DFT results

formula & symmetry & system & functional & remark & calculated Eg^dir [eV] & measured \\
\hline
InSbSe2Te & R3m & on the lattice of BiSbSe2Te & HSEsol & - & 1.274 & - \\
ordered ZnS0.5Se0.5 & P3m1 & - & HSE06@PBE & - & 2.402 & - \\
ordered Sc0.25Al0.75N & Pm-3m & - & GW (G0W0@PBE) & - & 3.586 & - \\
CdSnO3 & Cm & - & B3LYP & - & 0.461 & CdSnO3 (Pnma): optical gap = 3.0 eV (at an unstated temperature) \\
BaSrZr2O6 & Fm-3m & - & WC & - & 3.133 & - \\
w-boron nitride & P63mc & ε_biax = -2% in the (11-20) plane & HSE06@PBE & - & 9.870 & BN (hexagonal (layered), P63/mmc): smallest direct gap = 6.42 eV (film, 300 K, photocurrent excitation spectroscopy) \\
Sn2S3Se & - & sheet, +3% uniaxial strain along a shortest lattice vector & GLLB-SC & - & 2.015 & - \\
AgAuClI & Pmm2 & - & PBE0@PBE & - & 1.713 & - \\
In3ScO6 & R3 & ε_biax = -2.25% in the (0001) plane & HSE & - & 3.952 & - \\
ordered Hf0.5Ti0.5Sn0.5Si0.5O4 & Pmmm & - & AM05 & - & 1.382 & - \\
elpasolite Cs2LiLaCl6 & Fm-3m & at 1 GPa & HSE06@PBE & doubtful: the result may have an error that comes from the set-up or the analysis & 8.335 & - \\
WMoO6 & P4cc & -2.4% biaxial strain in the (001) plane & DFT-LDA & - & 0.867 & - \\
Ge5SiN8 & F-43m & +1.5% uniaxial strain along [001], other dimensions held & HSE06@PBE & - & 2.889 & - \\
Mo2Se3Te & P-3m1 & - & HSE06@PBE & - & 1.327 & Mo2Se3Te (alloy, P63/mmc): optical gap = 1.42 eV (1 layer, photoluminescence peak) \\
ordered Ga0.75Al0.25N & P-43m & ε_biax = +2% in the (001) plane & GW (G0W0@PBE) & - & 3.367 & Ga0.75Al0.25N (alloy, P63mc): band gap = 3.95 eV (film, 106 nm, 300 K, spectroscopic ellipsometry) \\
ordered RbTa0.5Nb0.5O3 & Fm-3m & - & revTPSS & - & 1.750 & - \\
MgI2 (magnesium iodide) & R-3m & -2.4% biaxial (0001) strain at constant perpendicular cell length & PBE+D3(BJ) & - & 3.656 & - \\
CaCd2P2 & P-3m1 & +1% biaxial strain in the (0001) plane & PBE+D3 & - & 0.924 & unstrained CaCd2P2 (P-3m1): band gap = 1.58 eV (powder, photoluminescence) \\
ordered Hf0.25Zr0.5Ti0.25O2 & I-4 & +3% biaxial (001) strain at constant perpendicular cell length & r²SCAN & - & 3.716 & - \\
HfSnSi2O8 & Pm & - & HSE06@PBE & - & 4.284 & - \\
3C-aluminum nitride & - & - & PBEsol+D3 & - & 4.122 & AlN (F-43m): smallest direct gap = 5.93 eV (film, spectroscopic ellipsometry) \\
In4Ga4S3Se5 & P3m1 & +2.25% shear strain between [1-100] and [0001] & HSE06@PBE & - & 1.229 & - \\
ordered AlP0.5As0.25Sb0.25 & Pmm2 & ε_biax = -1% in the (010) plane & GGA-PBEsol & - & 0.467 & - \\
Rb2Zr2O5 & P4/mmm & - & HSE06@PBE & - & 3.629 & - \\
WO2 & - & sheet & DFT-LDA & - & 2.023 & - \\
marcasite-type iron diphosphide & - & - & HSE & - & 1.984 & - \\
rock-salt sodium chloride & - & uniaxial strain ∥ [111]: -1.5% & HSE06@PBE & - & 6.465 & unstrained NaCl (Fm-3m): band gap = 8.75 eV \\
ScTaO4 (scandium tantalate) & P-4m2 & under an applied pressure of 1.5 GPa & HSE & - & 4.425 & - \\
InAlN2 & R-3m & - & r²SCAN & - & 2.915 & Al0.5In0.5N (alloy, wurtzite, P63mc): optical gap = 2.56 eV (film, sputtered on sapphire, degenerate n-type 10^20-10^21 cm-3, Burstein-Moss shifted) \\
TlCl (thallium chloride) & Pm-3m & - & GGA-PBEsol & - & 1.796 & smallest direct gap = 3.42 eV \\
Ge5Si & P-3m1 & ε_biax = -2% in the (0001) plane & r²SCANh & - & 0.997 & - \\
LaScO3 (lanthanum scandate) & P3m1 & constrained to the LaYO3 lattice & HSE03 & - & 4.881 & unstrained LaScO3 (Pnma): band gap = 6.0 eV (onset of optical conductivity) \\